DFT results

Calculations on Al3C4ScTa (space group P-6m2) with PBE yield a V/N of 12 Å^3/atom.
Calculations on Cl2F2Ru (space group Pbam) with r2SCAN+rVV10 yield a V/N of 17 Å^3/atom.
Calculations on Bi2CdNa2Rb2 (space group R-3m) with PBE yield a V/N of 44 Å^3/atom.
With r2SCAN, we obtain for F4NiRb2 (space group I4/mmm) a V/N of 16 Å^3/atom.
Calculations on Ga3MnNi (space group P3m1) with r2SCAN yield a V/N of 15 Å^3/atom.
With PBE, we obtain for Cs4Te (space group Pm-3m) a V/N of 88 Å^3/atom.
With PBE, we obtain for Ge3NaP3 (space group Pmc2_1) a V/N of 23 Å^3/atom. Experiment gives it a volume of 22.51 Å³/atom (93 K, diffraction).
With r2SCAN+U, we obtain for CoCsFeO4 (space group R3) a V/N of 20 Å^3/atom.